DFT results

ordered Ba₀.₅Ca₀.₅SnO₃ (No. 123)
functional: PBE
C33: 267.4 GPa
C44: 69.47 GPa
Poisson's ratio νH in the Hill approximation: 0.258
longitudinal wave velocity of the polycrystalline aggregate: 6.407 km/s
speed of sound (shear waves, polycrystal): 3.659 km/s
Debye temperature from elastic constants: 501.6 K

KAg2TaS4 (I-42m)
functional: PBE
C33: 27.96 GPa
C44: 10.17 GPa
Poisson's ratio νH in the Hill approximation: 0.401
longitudinal wave velocity of the polycrystalline aggregate: 3.053 km/s
speed of sound (shear waves, polycrystal): 1.242 km/s
Debye temperature from elastic constants: 141.0 K

ordered CuIn₀.₅Al₀.₅O₂ (No. 164)
functional: PBE+U+D3(BJ)
C33: 410.1 GPa
C44: 15.95 GPa
Poisson's ratio νH in the Hill approximation: 0.364
longitudinal wave velocity of the polycrystalline aggregate: 5.800 km/s
speed of sound (shear waves, polycrystal): 2.684 km/s
Debye temperature from elastic constants: 393.1 K

CuAu-I ordered In₀.₅Ga₀.₅As (No. 115)
functional: r²SCAN
C33: 99.04 GPa
C44: 46.40 GPa
Poisson's ratio νH in the Hill approximation: 0.262
hardness (Vickers, empirical estimate): 5.461 GPa
longitudinal wave velocity of the polycrystalline aggregate: 4.542 km/s
speed of sound (shear waves, polycrystal): 2.579 km/s

Li₂HfWO₆ (No. 83)
functional: PBEsol
C33: 485.0 GPa
C44: 60.23 GPa

BN (P-6m2)
functional: r²SCAN+rVV10
C33: 42.51 GPa
C44: 7.24 GPa
Poisson's ratio νH in the Hill approximation: 0.219
lab value: BN (cubic, F-43m): Poisson's ratio 0.121 (298 K, isotropic aggregate average from single-crystal elastic constants)

1T-zirconium diselenide
functional: r²SCAN+rVV10
C33: 37.25 GPa
C44: 10.83 GPa
Poisson's ratio νH in the Hill approximation: 0.219

hexagonal tungsten(VI) oxide (No. 191)
functional: PBE
C33: 569.0 GPa
C44: 61.34 GPa
Poisson's ratio νH in the Hill approximation: 0.233
longitudinal wave velocity of the polycrystalline aggregate: 7.223 km/s
speed of sound (shear waves, polycrystal): 4.260 km/s
Debye temperature from elastic constants: 568.8 K
lab value: WO3 (phase not stated): Debye temperature 380 K (1 to 55 K, calorimetric, heat capacity)

3R-molybdenum disulphide
functional: LDA
C33: 59.61 GPa
C44: 27.00 GPa
Poisson's ratio νH in the Hill approximation: 0.205
lab value: C33 48.3 GPa (extrapolated to the bulk, at room temperature, by Raman spectroscopy of interlayer modes, on thin flakes of 2 to 13 layers), C44 16.9 GPa (3-layer polytype, Raman interlayer shear modes)

aluminum nitride (AlN)
functional: BLYP
C33: 368.6 GPa
C44: 116.2 GPa
lab value: C33 395 GPa (wurtzite), C44 125 GPa

wurtzite CdS (P63mc)
functional: r²SCAN
C33: 92.68 GPa
C44: 14.76 GPa
Poisson's ratio νH in the Hill approximation: 0.372
longitudinal wave velocity of the polycrystalline aggregate: 4.190 km/s
speed of sound (shear waves, polycrystal): 1.890 km/s
Debye temperature from elastic constants: 215.9 K
lab value: C33 93.6 GPa, C44 14.8 GPa (wurtzite), Poisson's ratio 0.364 (isotropic average of measured elastic constants), longitudinal speed of sound 4500 m/s (hexagonal, point group 6mm, single crystal, extensional mode), transverse speed of sound 1800 m/s (hexagonal, point group 6mm, single crystal, shear mode), Debye temperature 215 K (wurtzite, calorimetric, low-temperature limit)

cadmium indium sulfide (CdIn₂S₄) (No. 82)
functional: PBEsol
C33: 44.17 GPa
C44: 24.19 GPa
Poisson's ratio νH in the Hill approximation: 0.273
longitudinal wave velocity of the polycrystalline aggregate: 3.414 km/s
speed of sound (shear waves, polycrystal): 1.907 km/s
Debye temperature from elastic constants: 215.6 K
lab value: CdIn2S4 (phase not stated): Debye temperature 320 K (80 K, calorimetric, effective value from heat capacity at this temperature)

Ba₂TiTaO₆ (No. 123)
functional: PBEsol
C33: 320.4 GPa
C44: 104.4 GPa

Mg₂PBr (No. 160), in the Mg₂PI lattice
functional: PBE+D3(BJ)
C33: 3.10 GPa
C44: 4.71 GPa
Poisson's ratio νH in the Hill approximation: 0.239
longitudinal wave velocity of the polycrystalline aggregate: 3.100 km/s
speed of sound (shear waves, polycrystal): 1.816 km/s
Debye temperature from elastic constants: 195.0 K

magnesia (MgO) (No. 186), in the ZnO lattice
functional: PBE
C33: 203.6 GPa
C44: 43.50 GPa
Poisson's ratio νH in the Hill approximation: 0.310
longitudinal wave velocity of the polycrystalline aggregate: 8.073 km/s
speed of sound (shear waves, polycrystal): 4.236 km/s
Debye temperature from elastic constants: 610.7 K
lab value: MgO (periclase, Fm-3m): longitudinal speed of sound 9.7 km/s (298 K, isotropic aggregate (VRH)); unstrained MgO (Fm-3m): transverse speed of sound 6.05 km/s (298 K); unstrained MgO (periclase, Fm-3m): Debye temperature 946 K (single crystal); unstrained MgO (rock salt, Fm-3m): Poisson's ratio 0.185 (300 K, Hill average of single-crystal constants, ultrasonic pulse)

KLaHf₂O₆ (No. 123)
functional: r²SCAN
C33: 381.7 GPa
C44: 82.28 GPa
Poisson's ratio νH in the Hill approximation: 0.266
longitudinal wave velocity of the polycrystalline aggregate: 6.455 km/s
speed of sound (shear waves, polycrystal): 3.644 km/s
Debye temperature from elastic constants: 504.3 K

B₄N₃P (No. 156)
functional: PBEsol
C33: 777.1 GPa
C44: 232.6 GPa

PtSe (No. 131)
functional: r²SCAN
C33: 271.2 GPa
C44: 18.40 GPa
Poisson's ratio νH in the Hill approximation: 0.401
longitudinal wave velocity of the polycrystalline aggregate: 3.804 km/s
speed of sound (shear waves, polycrystal): 1.550 km/s
Debye temperature from elastic constants: 187.4 K

PbCl2 (P3m1)
functional: r²SCAN+rVV10
C33: 15.36 GPa
C44: 9.65 GPa
Poisson's ratio νH in the Hill approximation: 0.324
lab value: PbCl2 (orthorhombic, Pnma): Poisson's ratio 0.342 (single crystal, 298 K, isotropic Hill average from single-crystal elastic constants, Brillouin scattering)

CsCdAs3O6 (R3)
functional: PBEsol
C33: 75.81 GPa
C44: 12.43 GPa
Poisson's ratio νH in the Hill approximation: 0.303
longitudinal wave velocity of the polycrystalline aggregate: 3.088 km/s
speed of sound (shear waves, polycrystal): 1.642 km/s
Debye temperature from elastic constants: 201.6 K

Rb₂PtH₄ (No. 139)
functional: optB88-vdW
C33: 33.75 GPa
C44: 9.01 GPa
Poisson's ratio νH in the Hill approximation: 0.295
longitudinal wave velocity of the polycrystalline aggregate: 2.522 km/s
speed of sound (shear waves, polycrystal): 1.360 km/s
Debye temperature from elastic constants: 164.8 K

ordered MgS₀.₄Se₀.₆ (No. 119)
functional: PBE
C33: 61.46 GPa
C44: 25.53 GPa
Poisson's ratio νH in the Hill approximation: 0.341
longitudinal wave velocity of the polycrystalline aggregate: 5.118 km/s
speed of sound (shear waves, polycrystal): 2.516 km/s
Debye temperature from elastic constants: 286.5 K

BaSrPCl (No. 123)
functional: r²SCAN
C33: 110.8 GPa
C44: 15.64 GPa
Poisson's ratio νH in the Hill approximation: 0.243
longitudinal wave velocity of the polycrystalline aggregate: 4.344 km/s
speed of sound (shear waves, polycrystal): 2.531 km/s
Debye temperature from elastic constants: 264.1 K

RbC8 (P6/mmm)
functional: PBE+D3
C33: 30.46 GPa
C44: 3.94 GPa

ScInGa₂O₆ (No. 156)
functional: PBEsol
C33: 278.3 GPa
C44: 75.11 GPa
Poisson's ratio νH in the Hill approximation: 0.357
longitudinal wave velocity of the polycrystalline aggregate: 6.692 km/s
speed of sound (shear waves, polycrystal): 3.156 km/s
Debye temperature from elastic constants: 467.5 K

sodium lanthanum titanate (NaLaTi₂O₆) (No. 123)
functional: PBEsol
C33: 342.0 GPa
C44: 84.52 GPa
Poisson's ratio νH in the Hill approximation: 0.280
longitudinal wave velocity of the polycrystalline aggregate: 7.991 km/s
speed of sound (shear waves, polycrystal): 4.418 km/s
Debye temperature from elastic constants: 648.3 K

scheelite-type hafnium germanate
functional: PBE
C33: 296.1 GPa
C44: 70.08 GPa

BiSbSe₂Te (No. 160)
functional: optB88-vdW
C33: 40.18 GPa
C44: 22.89 GPa

Ag₆SiMoO₈ (No. 146)
functional: PBE
C33: 81.06 GPa
C44: 13.39 GPa
Poisson's ratio νH in the Hill approximation: 0.386
longitudinal wave velocity of the polycrystalline aggregate: 3.159 km/s
speed of sound (shear waves, polycrystal): 1.363 km/s
Debye temperature from elastic constants: 182.7 K

ordered Ge₁.₅Si₁.₅N₄ (No. 146)
functional: PBE
C33: 451.8 GPa
C44: 107.0 GPa
Poisson's ratio νH in the Hill approximation: 0.264
hardness (Vickers, empirical estimate): 18.44 GPa
longitudinal wave velocity of the polycrystalline aggregate: 9.084 km/s
speed of sound (shear waves, polycrystal): 5.146 km/s

ordered Ga₀.₅Al₀.₅N (No. 123), in the ScAlN₂ lattice
functional: r²SCAN
C33: 187.4 GPa
C44: 232.8 GPa

ordered Sn₀.₄Ge₀.₃Si₀.₃ (No. 160)
functional: PBE
C33: 100.8 GPa
C44: 28.78 GPa